Simulation summary

| formula | symmetry | system | experiment | theory | remark | result |
|---|---|---|---|---|---|---|
| B2 AlRh(110) surface | No. 221 | 17.0 Å film | - | DFT (PBE) | - | mean distance to the nearest neighbour 2.555 Å; distance between the film's outermost nuclei 15.04 Å; shortest distance between two atoms 2.497 Å |
| ZnCdO2 | - | (110) film, about 9 Å thick ({100} on the underlying cubic axes), with Mn for the outermost Cd | - | r2SCAN meta-GGA | - | computed band gap 0.00 eV |
| CuCoSi₂(100) surface | No. 31 | 5.1 Å film | - | PET-OMat-S (machine-learned potential) | - | surface energy 1.48 J/m2 |
| Ge₃Si₃N₈ | No. 6 | neutral Si vacancy defect (v_Si) (site 1 of 3), 28-atom cell, from the pure elements | - | PET-OMat-S (machine-learned potential) | - | defect formation energy 11.20 eV |
| AlYO3 | P3m1 | (11-20) surface, 9.9 Å film | - | DFT (PBE) | doubtful: it includes the strain energy of another functional's geometry | surface energy -0.34 J/m2 |
| WSSe | No. 187 | - | WSSe (P3m1): optical gap 1.9 eV (film, 1 layer, 0 K, photoluminescence) | DFT-LDA | - | computed widest gap near the Fermi level 0.808 eV; computed gap between filled and empty levels 0.808 eV |
| Mo₂SSe₃ | No. 156 | substitutional P impurity at the S site (P_S), 1 in 4 | - | PBE+D3(BJ) | - | lattice constant a 3.256 Å; lattice constant c 12.36 Å; mean distance from the doped site to its 3 nearest neighbours 2.415 Å; change in volume per atom -0.930 % |
| LiAg3 | Fmmm | - | - | DFT (PBE) | - | density of states within about 0.4 eV of the Fermi level 0.291 states/eV per atom |
| MoWSi₄ | - | thin (100)-oriented layer, about 8 Å thick ({001} on the underlying tetragonal axes) | - | optB86b-vdW | - | work function 4.65 eV |
| ZrTiN2 | R-3m | (11-20) surface, 4.6 Å film | - | DFT-LDA | - | surface energy 3.17 J/m2 |
| AlBAs2 | I212121 | neutral Al vacancy (site 2 of 2), 32-atom cell, from the pure elements | - | SevenNet-l3i5 (machine-learned potential) | - | defect formation energy 1.69 eV |
| zinc-blende BiGa | No. 216 | - | - | LDA (VWN) | - | density of states within about 0.2 eV of the Fermi level 0.117 states/eV per atom |
| K | Im-3m | (110) surface, 18.7 Å film | - | r2SCAN meta-GGA | - | density of states within about 0.2 eV of the Fermi level 0.827 states/eV per atom |
| cotunnite-type CaH2 | Pnma | neutral F interstitial, 24-atom cell | - | rSCAN | - | net spin moment of the cell 1 μB; largest spin moment on one atom 0.086 μB |
| LiNa₃S₄(112̄0) surface | No. 187 | 4.3 Å film | - | vdW-DF | - | electron affinity 1.94 eV |
| AlMoB MAB phase(001) surface | - | 10.8 Å film | - | WC | - | work function 4.14 eV |
| Al₂NiRh(110) surface | No. 123 | 4.2 Å film | - | DFT (PBEsol) | - | work function 4.87 eV |
| monoclinic NaOH | P21/m | neutral F interstitial, 24-atom cell | - | PBE0 | - | computed widest gap near the Fermi level 4.897 eV; computed gap between filled and empty levels 0.000 eV |
| SnSiSe₄ | No. 14 | - | - | MACE-MPA-0 (machine-learned potential) | - | volume 24.6 Å³/atom |
| MoGe₂(001) surface | No. 62 | 4.3 Å film | - | DFT (PBEsol) | - | mean distance to the nearest neighbour 2.522 Å; distance between the film's outermost nuclei 2.489 Å; shortest distance between two atoms 2.520 Å |
| RhGe | Pnma | (001) surface, 9.7 Å film | - | DFT (PBE) | - | work function 4.48 eV |
| rutile VO₂(001) surface | - | 5.6 Å film | - | vdW-DF-cx | - | net moment 0.33 μB/atom |
| Ge3Si | P63mc | (10-10) surface, 3.5 Å film, hydrogen-capped | - | HSE06@PBE | - | computed band gap 2.35 eV |
| Y2O3 | R-3c | neutral O vacancy, 30-atom cell | undoped Y2O3 (Ia-3): band gap 5.7 eV | HSE06@PBE | - | computed widest gap near the Fermi level 3.661 eV; computed gap between filled and empty levels 2.041 eV |